Simulation summary

According to PBE, Ru2CoCuAl2 (space group P4/mmm, tetragonal) (remark: doubtful) has a Drude plasma frequency for light polarized along c of 3.331 eV.
According to PW91, In2AlP2Sb (space group I-4m2, tetragonal) (remark: without LO-TO splitting) has a highest optical phonon frequency at Γ of 368 cm^-1.
At the EAM (force field) level, L12 AuAg3 shows an average volume per atom of 16.8 Å³/atom.
At the optB88-vdW level, Pt4Au3Ag2Sn3 (space group P-3m1, trigonal) (under 6 GPa) shows a D(E) averaged from about 0.4 eV below to about 0.4 eV above EF of 0.385 states/eV per atom.
At the PBEsol level, HgZn3S4 (space group P3m1, trigonal) (remark: without LO-TO splitting) shows a highest optical phonon frequency at Γ of 338 cm^-1.
According to HSE06, Ba2MnMoO6 (space group Fm-3m, cubic) (biaxial ε∥ = +1.5%, (001) plane) has a calculated Eg of 0.25 eV.
At the r²SCAN level, La2CoVO6 (space group P2_1/c, monoclinic) shows a net spin moment of 0.40 μB per atom.
According to PBEsol, Cs4RhCuC4 (space group P-3m1) (+1.5% biaxial strain in the (11-20) plane) (remark: doubtful) has an average electron effective mass of 0.54 m_0.
At the PET-MAD-S 1.6 (machine-learned potential) level, Cs2S (space group P6_3/mmc, hexagonal) shows an average volume per atom of 38.1 Å³/atom. When Cs2S (Pnma) is measured, the volume is 39.93 Å³/atom (diffraction).
At the PET-OMat-S (machine-learned potential) level, BaPdF4 (space group I4/mcm) (-0.75% biaxial strain in the (110) plane) shows an E(ε) − E(0) of 0.506 meV per atom and a mean biaxial stress (tension positive) of -0.599 GPa.
According to r²SCAN, W (space group Im-3m) (-4.5% biaxial strain in the (001) plane) has an average volume per atom of 14.9 Å³/atom. In the lab, unstrained W (Im-3m) shows a volume of 15.85 Å³/atom (298 K, diffraction).
According to PBEsol, NaLiNb2O6 (space group R3) (at 3 GPa) (remark: without LO-TO splitting) has a highest optical phonon frequency at Γ of 905 cm^-1.
At the r2SCAN+rVV10 level, EuSnN2 (space group P3m1, trigonal) shows a mean Fermi velocity ⟨vF⟩ of 1.462 10⁵ m/s and a maximum atom-resolved spin moment of 6.276 μB.
According to PBEsol, In2B2P3As (space group Pmm2, orthorhombic) (biaxial ε∥ = -1.5%, (100) plane) has an average volume per atom of 17.8 Å³/atom.
According to MACE-MPA-0+D3(BJ) (machine-learned potential), NaNO2 (space group Imm2, orthorhombic) (uniaxial strain ∥ [001]: +1.6%, transverse dimensions constant) has an E(ε) − E(0) of 0.737 meV per atom and an axial stress under uniaxial loading (tensile positive) of 1.061 GPa.
At the PBE+U level, GdRh2As2 (space group P4/nmm) shows a maximum atom-resolved spin moment of 6.910 μB.
At the PBEsol level, 2H-SiC (space group P63mc) (started as wurtzite) shows a relative energy E_rel (reference: Imm2 structure) of -655.7 meV per atom.
According to LDA, Ag3CdNiSe4 (space group P-43m, cubic) (uniaxial strain ∥ [001]: +1%, transverse dimensions constant) has a net spin moment of 0.10 μB per atom.
At the PBEsol level, HfZrTi2O8 (space group Pm, monoclinic) (-1.5% axial strain in the [010] direction) shows an average volume per atom of 10.5 Å³/atom.
According to HSE06@PBE, a sheet of MoW3S2Se6 (-3% biaxial strain in its plane) has a calculated Eg of 2.01 eV.
At the PBE+D4 level, InTe (space group P-6m2, hexagonal) (biaxial ε∥ = +1.5%, (0001) plane) shows an E(ε) − E(0) of 2.600 meV per atom and a mean biaxial stress (tension positive) of 0.703 GPa.
At the LAK level, Li3WBr6 (space group Fm-3m, cubic) shows a D(E) averaged from about 0.2 eV below to about 0.2 eV above EF of 0.941 states/eV per atom.
At the HSEsol level, Sc2GaAlO6 (space group P-6m2) shows a calculated Eg of 4.92 eV.
According to HSE06@PBE, BaPbZr2O6 (space group Pmm2) has a calculated min. direct gap of 4.993 eV.